DFT results

1. Pb₂SSe (P4/nmm, tetragonal): PBEsol enthalpy of formation -0.5 eV atom⁻¹
2. La₂Ru₃Pt₃B₄ (P6/mmm, hexagonal): optB88-vdW (remark: doubtful: it includes the strain energy of another functional's geometry) enthalpy of formation -0.5 eV atom⁻¹
3. Sn₅Ge₃O₈ (Cm, monoclinic): rVV10 enthalpy of formation -1.3 eV atom⁻¹
4. Co₃PdSi₄ (R3, rhombohedral): r2SCAN+rVV10 enthalpy of formation -0.4 eV atom⁻¹
5. InScAlN₃ (P2₁, monoclinic): PBE enthalpy of formation -1.1 eV atom⁻¹
6. Bi₂Sb₂S₃Te₃ (Cm, monoclinic): PBE+D3(BJ) enthalpy of formation -0.3 eV atom⁻¹
7. InGaAlSb₃ (P3m1, trigonal): optB88-vdW enthalpy of formation -0.2 eV atom⁻¹
8. Co₃Cu₃Sn₂ (R3̄m, rhombohedral): PW91 enthalpy of formation 0.2 eV atom⁻¹
9. ScBi₂AlO₆ (R3, rhombohedral): MACE-MPA-0 (machine-learned potential) (remark: doubtful: it relaxed to a cell whose proportions differ from the given one's by over 8%) enthalpy of formation -2.3 eV atom⁻¹
10. La₂TiScO₆ (R3̄, rhombohedral): SevenNet-0 (machine-learned potential) enthalpy of formation -3.4 eV atom⁻¹
11. MgGeSn₂O₆ (R3, rhombohedral): PBE enthalpy of formation -1.6 eV atom⁻¹
12. Pb₃Si₃N₈ (Pm, monoclinic): PBEsol (remark: doubtful: it includes the strain energy of another functional's geometry) enthalpy of formation 0.0 eV atom⁻¹
13. Ta₃NbCo₈ (P3m1, trigonal): LAK (remark: doubtful: it includes the strain energy of another functional's geometry) enthalpy of formation 0.0 eV atom⁻¹
14. TaNbRu₅Co (Pmm2, orthorhombic): PET-OMat-S (machine-learned potential) enthalpy of formation -0.1 eV atom⁻¹
15. B2 RuGa (Pm-3m): PET-OMAD-S (machine-learned potential) enthalpy of formation -0.3 eV atom⁻¹; vs measured: formation enthalpy -70.8 kJ/mol (powder, high-temperature direct synthesis calorimetry)
16. Ag₃NbSe₄ (Ima2, orthorhombic): PBEsol enthalpy of formation -0.2 eV atom⁻¹
17. BaVF₅ (Pmma, orthorhombic): PBE+U enthalpy of formation -3.7 eV atom⁻¹
18. LiSb₂NbO₆ (P4mm, tetragonal): PBE (remark: doubtful: it includes the strain energy of another functional's geometry) enthalpy of formation -1.6 eV atom⁻¹
19. PdInSn (P3m1, trigonal): PET-OMat-S (machine-learned potential) enthalpy of formation -0.3 eV atom⁻¹
20. Mo₂NbCN₂ (P3m1, trigonal): optB88-vdW (remark: doubtful: it includes the strain energy of another functional's geometry) enthalpy of formation -0.7 eV atom⁻¹
21. TaNb₂C₃ (P3̄m1, trigonal): PBE enthalpy of formation -0.6 eV atom⁻¹
22. barium diiodide (BaI₂) (R3̄m, rhombohedral): rVV10 enthalpy of formation -2.1 eV atom⁻¹; vs measured: BaI2 (Pnma): formation enthalpy -605 kJ/mol (298 K)
23. InGaSb₂ (P3m1, trigonal): LDA enthalpy of formation -0.1 eV atom⁻¹
24. pyrite-type rhodium diselenide: PBE+D3(BJ) enthalpy of formation -0.4 eV atom⁻¹
25. AlB₅P₆ (Cm, monoclinic): r²SCAN (remark: doubtful: it includes the strain energy of another functional's geometry) enthalpy of formation -0.4 eV atom⁻¹
26. VSiC2 (Pm): PBEsol (remark: doubtful: it includes the strain energy of another functional's geometry) enthalpy of formation 0.1 eV atom⁻¹
27. cubic perovskite KMnF3 (Pm-3m): PBEsol (remark: not the ground state) enthalpy of formation -2.5 eV atom⁻¹
28. Sr3MgNb2O9 (P-3m1): r²SCAN enthalpy of formation -3.2 eV atom⁻¹
29. In₈Se₇S (P3m1, trigonal): optB86b-vdW (remark: doubtful: it includes the strain energy of another functional's geometry) enthalpy of formation -0.5 eV atom⁻¹
30. MgZn₃S₂Se₂ (P3m1, trigonal): PBE+D3(BJ) (remark: doubtful: it includes the strain energy of another functional's geometry) enthalpy of formation -0.9 eV atom⁻¹
31. Na₂PbSn (P6₃/mmc, hexagonal): optB86b-vdW enthalpy of formation -0.1 eV atom⁻¹
32. Sn₄GeSi₇ (Cm, monoclinic): r2SCAN+rVV10 (remark: doubtful: it includes the strain energy of another functional's geometry) enthalpy of formation 0.2 eV atom⁻¹